Simulation summary

Q: What does r²SCAN give for a freestanding sheet of WSSe (remark: doubtful)?
A: The electron affinity is 3.28 eV.

Task: estimate the GGA-PBEsol result for AuReO4 (I41/a) (on the lattice of AgReO4) (remark: doubtful).
Answer: hole mass (harmonic mean over directions) 1.481 m_e

Task: estimate the GFN1-xTB (tight binding) result for a freestanding sheet of C (+1% equibiaxial in-plane strain).
Answer: energy relative to the unstrained cell 7.631 meV/atom and mean in-plane stress, positive in tension 4.565 N/m

Task: estimate the GGA-PBEsol result for Fe6GaBi (P-6m2) (FM).
Answer: volume 12.9 Å³/atom

Task: estimate the r²SCAN result for LuLaRu6Si4 (P6/mmm) (-3% biaxial strain in the (0001) plane, other dimensions held).
Answer: mean distance to the nearest neighbour 2.502 Å, shortest distance from Si to its first shell of neighbours 2.371 Å and longest distance from Si to its first shell of neighbours 2.404 Å

Q: What does TPSS give for AgTaP2 (R-3m)?
A: The density of states within about 0.2 eV of the Fermi level is 0.344 states/eV per atom and the mean Fermi velocity is 3.983 10⁵ m/s.

Q: What does GGA-PBE give for a sheet of TaS2 (on the lattice of TaSe2)?
A: The work function is 6.04 eV.

Task: estimate the r²SCAN result for a sheet of Pt4Tl2Bi3Br3 (remark: doubtful).
Answer: ionization energy 5.21 eV

Task: estimate the GGA-PBEsol result for HfNbCN (R3m).
Answer: density 11.00 g/cm³, mean distance to the nearest neighbour 2.221 Å, lattice constant a 3.165 Å, lattice constant c 31.03 Å and mean distance from the Nb site to its 6 nearest neighbours 2.234 Å

Q: What does LAK give for ordered Sn0.25Si0.25Ge0.5 (R3m) ((0001) in-plane biaxial strain of +0.8%) (remark: doubtful: so small a gap may close between the k-points)?
A: The calculated band gap is 0.02 eV.

Q: What does PET-MAD-S 1.6 (machine-learned potential) give for Hg6S5Se (P3m1)?
A: The elastic constant C44 is 10.94 GPa, the Poisson's ratio (Hill average) is 0.385, the longitudinal speed of sound in a polycrystal is 3.061 km/s, the transverse speed of sound in a polycrystal is 1.325 km/s and the elastic Debye temperature is 149.0 K.

Task: estimate the rigid-ion Morse (force field) result for NiO (R-3m) (+2.4% biaxial (11-20) strain at constant perpendicular cell length).
Answer: energy relative to the unstrained cell 14.21 meV/atom and mean in-plane stress, positive in tension 9.697 GPa

Task: estimate the r²SCAN result for a freestanding sheet of RbNbCl6.
Answer: mean electron effective mass 1.33 m_e

Q: What does GW (G0W0@PBE) give for Cu2AlGaO4 (P-3m1)?
A: The calculated band gap is 2.33 eV.
In the lab, CuAl0.5Ga0.5O2 (alloy, R-3m) shows a band gap of 2.84 eV (optical absorption).

Q: What does LDA give for NbN (P63mc)?
A: The volume is 12.5 Å³/atom.
Experimentally, NbN (Fm-3m) has a volume of 10.50 Å³/atom (diffraction).

Q: What does GGA-PBEsol give for GeSi2N4 (Imma) (+2.4% uniaxial strain along [100])?
A: The lattice constant a is 5.718 Å, the lattice constant b is 5.610 Å, the lattice constant c is 7.842 Å, the density is 4.880 g/cm³, the mean distance to the nearest neighbour is 1.835 Å and the shortest distance from Si to its first shell of neighbours is 1.797 Å.